Cs2LiMnH6 in P-3m1; DFT-LDA; compression modulus 21 GPa
Ti3MoAl8 in Cm; r2SCAN meta-GGA; density ρ 4.078 g/cm^3; mean distance to the closest neighbouring atom 2.684 Å; a-axis lattice constant 7.796 Å; b 7.879 Å; lattice parameter c 6.345 Å; angle β between the conventional lattice vectors a and c 107.9 degrees
Ag2ScGaS4 in I-42m; LAK (remark: doubtful: it includes the strain energy of another functional's geometry); ΔEf -1.03 eV/atom
trigonal Nb2MoSe4Te2 in P3m1, uniaxial ε_[1-100] = -1.5%, ε⊥ = 0; rev-vdW-DF2; calculated bandgap 0.00 eV
orthorhombic Pt3Ag5 in Cmmm; r2SCAN meta-GGA; volume per atom 16.4 A^3/atom
rhombohedral N in R-3c, at a pressure of 1 GPa; RS-DDH; calculated direct gap Eg,dir 13.09 eV; vs lab value: N2 (Pa-3): optical gap = 8.5 eV (film, 6 K, VUV absorption)
hexagonal URu3B2 in P6/mmm; DFT-LDA (remark: doubtful: it includes the strain energy of another functional's geometry); ΔEf -0.40 eV/atom
zincblende BeSe in F-43m, -3% (111) biaxial strain, out-of-plane dimension fixed; DD-PBE0; calculated bandgap 3.34 eV; vs lab value: unstrained BeSe (F-43m): band gap = 4.0 eV
tetragonal Ba2La2O5 in P4/mmm; HSE06 hybrid DFT (remark: doubtful); harmonic average of the effective mass of holes over crystal directions 1.047 m₀
triclinic C4H5N3S in P-1; HSE06+D3(BJ); calculated bandgap 5.02 eV
monoclinic C6HBr2N3O6 in C2, at a pressure of 1.5 GPa; r²SCAN+D3(BJ); volume per atom 12.8 A^3/atom; vs lab value: C6HBr2N3O6 (C2) at ambient pressure: volume = 14.61 Å³/atom (296 K, diffraction)
LaAu2Hg2 in I4/mmm; HSE06 hybrid DFT; calculated bandgap 0.00 eV
inverse Heusler Mn2CoAl in F-43m; DFT-LDA (remark: doubtful); net magnetization 0.50 Bohr magnetons per atom; vs lab value: saturation moment per atom = 0.5 μB (polycrystal, 5 K, SQUID magnetometry)
Ge2Ga2S5 in P-3m1, -3.6% biaxial strain in the (0001) plane; rev-vdW-DF2; volume per atom 18.5 A^3/atom
monoclinic Sr2Ni6Sn in C2/m, uniaxially strained by -1% along [100]; HSE06 hybrid DFT; calculated bandgap 0.00 eV
monoclinic PbSn2Se3 in P21/m; vdW-DF3-opt1 (remark: doubtful: it includes the strain energy of another functional's geometry); ΔEf -0.44 eV/atom
tetragonal Mn2CoAuSb2 in P-4m2; MACE-MPA-0 (machine-learned potential); ΔEf -0.08 eV/atom
monoclinic Cu2SO3 in P21/c, (010) in-plane biaxial strain of +0.8%; r2SCAN meta-GGA; optical transition energy (median) 6.320 eV; energy difference ΔE with respect to the unstrained lattice 0.359 meV/atom; mean in-plane stress (negative in compression) 0.865 GPa
trigonal AcFeO6Br in P312, in the unit cell of AcFeO6I; MGGAC (remark: doubtful); highest spin moment of any atom 1.790 Bohr magnetons
cubic TaZn2 in Fd-3m; r2SCAN meta-GGA; volume per atom 14.5 A^3/atom
monoclinic C2HgN2Se2 in C2/m, at a pressure of 2 GPa; B1WC; calculated direct gap Eg,dir 2.996 eV
triclinic ZnInGaSe3Te in P1, ordered, space group P1, 100% unlike pairs; r²SCANh; calculated bandgap 2.05 eV
tetragonal CoPt4Cu3 in I4/mmm; GGA-PBEsol; a-axis lattice constant 3.854 Å; lattice parameter c 14.23 Å; density ρ 16.18 g/cm^3; mean distance to the closest neighbouring atom 2.615 Å
orthorhombic SiO2 in P212121, (001) in-plane biaxial strain of +0.5%; r2SCAN meta-GGA; harmonic average of the effective mass of holes over crystal directions 1.789 m₀
Ti3Mo in Immm; GGA-PBEsol; DOS within ~0.2 eV of EF 1.357 states/eV per atom; avg. Fermi velocity vF 2.747 10⁵ m/s
YZrGe in I4/mmm; r2SCAN meta-GGA; ΔEf -0.80 eV/atom
marcasite FeS2 in Pnnm, uniaxially strained by +1.2% along [010]; PET-OMAD-S+D3(BJ) (machine-learned potential); volume per atom 12.8 A^3/atom; vs lab value: unstrained FeS2 (Pnnm): volume = 13.61 Å³/atom (diffraction)
Fe2Pd8Ni in C2/m; MACE-MPA-0 (machine-learned potential) (remark: without LO-TO splitting); highest Γ-point phonon frequency 211 cm^-1
tetragonal AuInSb in I4mm; MS-B86bl (remark: doubtful: it includes the strain energy of another functional's geometry); ΔEf 0.02 eV/atom
Hf6ZnBi2 in P-62m; SCAN; calculated bandgap 0.00 eV
trigonal Al3BN2P2 in P3m1; DFT-LDA (remark: doubtful: it includes the strain energy of another functional's geometry); ΔEf -0.91 eV/atom
rhombohedral LaNa3Te3 in R-3; HSE06 hybrid DFT; calculated direct gap Eg,dir 3.165 eV; optical transition energy (median) 5.352 eV